Computed values

crystal, theory, volume [A^3/atom], experimental value
cubic CsO4Cl, DFT-LDA, 18.5, volume 21.01 Å³/atom (diffraction)